According to r2SCANh, orthorhombic barium metaniobate in C222₁, orthorhombic (remark: without LO-TO splitting) has a highest zone-center phonon frequency of 921 cm-1.
At the r2SCAN0 level, magnesium orthovanadate in Cmce, orthorhombic (remark: without LO-TO splitting) shows a highest zone-center phonon frequency of 971 cm-1.
According to r2SCAN+U, NiTeO₄ in P2/c, monoclinic (remark: without LO-TO splitting) has a highest zone-center phonon frequency of 774 cm-1.
According to r2SCANh, Al₂GaSb₃ in Cc, monoclinic (remark: without LO-TO splitting) has a highest zone-center phonon frequency of 325 cm-1.
At the r2SCANh level, In₂Sc₄O₉ in P3̄c1, trigonal (remark: without LO-TO splitting) shows a highest zone-center phonon frequency of 688 cm-1.
At the hybrid DFT (HSE06) level, tricalcium tungstate in R3̄, rhombohedral (remark: without LO-TO splitting) shows a highest zone-center phonon frequency of 828 cm-1. Experimentally, Ca3WO6 (P21/c) has a highest zone-centre phonon of 811 cm⁻¹ (powder, Raman).
At the r2SCANh level, chalcopyrite CdSnP2 in I-42d (remark: without LO-TO splitting) shows a highest zone-center phonon frequency of 354 cm-1.
According to r2SCAN+rVV10, MgAg₂SiS₄ in I4̄2m, tetragonal (remark: without LO-TO splitting) has a highest zone-center phonon frequency of 510 cm-1.
According to r2SCAN0, La2Si3O9 in P63/m (remark: without LO-TO splitting) has a highest zone-center phonon frequency of 1109 cm-1.
According to hybrid DFT (HSE06), Ruddlesden-Popper Ba2PbO4 in I4/mmm (remark: without LO-TO splitting) has a highest zone-center phonon frequency of 560 cm-1.
At the r2SCAN+U level, NiCaSi₂O₆ clinopyroxene (remark: without LO-TO splitting) shows a highest zone-center phonon frequency of 1047 cm-1.
According to r2SCANh, Zn₂HgS₃ in Fdd2, orthorhombic (remark: without LO-TO splitting) has a highest zone-center phonon frequency of 335 cm-1.
According to r2SCAN+rVV10, RaCaF4 in Cmc21 (remark: without LO-TO splitting) has a highest zone-center phonon frequency of 430 cm-1.
At the r2SCAN+D4 level, ordered GaTe₀.₂₅Se₀.₇₅ in P6₃mc, hexagonal (remark: without LO-TO splitting) shows a highest zone-center phonon frequency of 303 cm-1.
At the HSE06+D3 level, HgCdTe2 in R3m (remark: without LO-TO splitting) shows a highest zone-center phonon frequency of 155 cm-1.
At the r2SCAN+U level, Ni₄SrO₈ in R3̄m, rhombohedral (remark: without LO-TO splitting) shows a highest zone-center phonon frequency of 653 cm-1.